hexagonal zinc telluride (P6₃mc, no. 186) was studied in HSE06, where its calculated direct band gap equals 2.190 eV. In the lab, ZnTe (P63mc) shows a band gap of 2.3 eV (nanostructure, micro-photoluminescence of single nanowires at room temperature).
Within PBEsol, Sc₂ZnAl₃ (R-3m, no. 166) is found to have an elastic stiffness c33 of 191.9 GPa, an elastic stiffness c44 of 67.21 GPa, a Hill-averaged Poisson ratio of 0.197, a polycrystalline longitudinal elastic wave velocity vl of 7.020 km/s, a S-wave velocity of the polycrystalline material of 4.311 km/s and a θD from elastic constants of 547.7 K.
Within HSE06, γ-iron disilicide (-0.5% biaxial strain in the (111) plane) is found to have a DOS within ~0.2 eV of EF of 0.659 states/eV per atom, a mean Fermi speed of 5.465 10⁵ m/s, an E_strain of -0.362 meV/atom and an average in-plane stress (σxx + σyy)/2 (tensile > 0) of 0.584 GPa.
Sn₂TaSe₄Te₂ (C2/m, no. 12) (+1% biaxial strain in the (001) plane) was studied in HSE06+D3(BJ), where its atomic volume equals 26 Å3/atom.
VCu₃ (Pm-3m, no. 221) was studied in optB88-vdW (remark: without LO-TO splitting), where its maximum zone-center phonon frequency (no LO-TO splitting) equals 244 cm^-1.
MgCdZnO3 (P-3m1) (-1% uniaxial strain along [0001]) was studied in r²SCAN, where its E_strain equals 0.810 meV/atom and its uniaxial stress σ (positive in tension) equals -2.420 GPa.
Within SevenNet-l3i5 (machine-learned potential), ordered GeS₀.₆Te₀.₄ (C2/m, no. 12) is found to have a ΔHf of -0.1 eV/atom.
SrY₃Zn₂ (P4/mmm, no. 123) was studied in PBEsol, where its lowest Γ-point phonon frequency excluding acoustic modes (imaginary reported as negative) equals 60.21 cm^-1, its basal-plane ρe-ph at 300 K equals 73.28 uOhm cm, its phonon resistivity ρph parallel to c at T = 300 K equals 360.0 uOhm cm, its λe-ph equals 0.678 and its conduction-electron mean free path at 300 K equals 1.925 nm.
CuC₂N₂Se₂ (P-1, no. 2) was studied in HSE06+D3(BJ), where its ΔHf equals 0.4 eV/atom.
Within r²SCAN, CuPt-ordered In₀.₅Al₀.₅P (R3m, no. 160) (at 6 GPa) is found to have a calculated direct band gap of 2.513 eV. Experiment gives In0.5Al0.5P (alloy, F-43m) a smallest direct gap of 2.61 eV (film, 6e+17 carriers per cm³, p-type cladding layer in laser structure, photoreflectance).
ordered Sn₀.₁₂₅Ge₀.₁₂₅Si₀.₇₅ (Amm2, no. 38) was studied in PBEsol, where its ΔHf equals 0.1 eV/atom.
CaAg₂Se₂ (P-3m1, no. 164) was studied in AFQMC, where its cohesive energy equals 3.477 eV/atom.
Sc₂GaN₃ (Pmmn, no. 59) (on the lattice of Sc2AlN3) was studied in HSE06, where its calculated Eg equals 1.8 eV.
Within HSE06, Hg₂TiSe₂S₂ (Fmm2, no. 42) (remark: doubtful) is found to have an effective mass of electrons of 0.41 m_e.
Within HSE06, VWAuPt (Pmmm, no. 47) (on the lattice of VWRhPt) is found to have a calculated Eg of 0.0 eV.
Cs₃F₂Br (P-3m1, no. 164) was studied in PBEsol, where its static k value equals 9.